Simulation summary

DD-r²SCANH with spin-orbit coupling predicts that BiTaO4 (space group Pnna) has a computed energy gap of 4.81 eV. When BiTaO4 (P-1) is measured, the band gap is 2.77 eV (powder, UV-visible diffuse reflectance).